DFT results

Crystal & Symmetry & Case & Method & Remark & Theoretical band gap [eV] & lab value \\
\hline
Zr5Se8Te2 & P3m1 & -1% biaxial strain in the (0001) plane & hybrid DFT (HSE06) & - & 0.00 & - \\
orthorhombic RbAsS3 & Immm, No. 71 & at the lattice parameters of CsAsS3 & hybrid DFT (HSE06) & - & 2.67 & - \\
Rb$_2$GeClBr$_5$ & I4mm & - & DSH & - & 3.55 & - \\
α-MoO3 & Pnma & - & M06-2X & - & 6.15 & band gap 3.2 eV (orthorhombic alpha-MoO3) \\
Cd$_4$MnPd$_5$ & P4/mmm & ferromagnetic (001) planes stacked antiferromagnetically & DFT (r2SCAN) & - & 0.00 & - \\
Fe$_4$N$_3$ & I4/mmm & ferromagnetic (110) planes stacked antiferromagnetically & rMS-RPBEl & - & 0.00 & - \\
ordered Ge$_{0.5}$Sn$_{0.5}$Ta$_2$C$_2$ & I$\bar{4}$ & - & hybrid DFT (HSE06) & - & 0.00 & - \\
Zr$_2$SnB & R$\bar{3}$m & - & HISS & - & 0.00 & - \\
Ga$_3$BN$_2$As$_2$ & Pm & - & hybrid DFT (HSE06) & - & 0.00 & - \\
ordered Zr$_{0.5}$Ti$_{0.5}$MoSi & Pmn2$_1$ & cell parameters taken from HfZrMo$_2$Si$_2$ & vdW-DF-cx & - & 0.00 & - \\
MgPb$_3$S$_3$Se & Pmmm & - & DFT (r2SCAN) & - & 0.18 & - \\
ZrIr$_2$Si$_3$ & I4/mmm & - & DFT (PBEsol) & - & 0.00 & - \\
TiSSe & - & free-standing 2D crystal & WC & - & 0.00 & - \\
C12H10I2ZnN2O4 & P-1 & - & DFT (LDA) & - & 1.32 & - \\
In$_4$Hf$_3$PbTe$_4$ & Pm & - & BEEF-vdW & - & 0.00 & - \\
BeZnSe$_2$ & Pm & - & DFT (PBEsol) & doubtful: it relaxed to a cell whose proportions differ from the given one's by over 8% & 2.35 & - \\
TaFeTe$_2$ & P3m1 & ++− spin pattern & HSEsol & - & 0.00 & - \\
Ag2Si3 & P-3m1 & on the lattice of Pt2Si3 & hybrid DFT (HSE06) & - & 0.00 & - \\
K$_3$AlF$_6$ & I4/m & - & hybrid DFT (HSE06) & - & 8.70 & - \\
Au$_2$HgGeS$_4$ & I$\bar{4}$2m & - & hybrid DFT (HSE06) & - & 0.26 & - \\
Zr$_2$Co$_3$NiSi$_4$ & C222 & - & BEEF-vdW & - & 0.00 & - \\
Ca2Ga2O5 & Ima2 & - & hybrid DFT (HSE06) & - & 3.97 & - \\
GeHfO$_4$ & Amm2 & - & DFT (r2SCAN) & - & 5.05 & - \\
SnV$_2$S$_5$Te & P3m1 & (0001)-plane biaxial strain: +0.5% & HSE06+D3(BJ) & - & 0.00 & - \\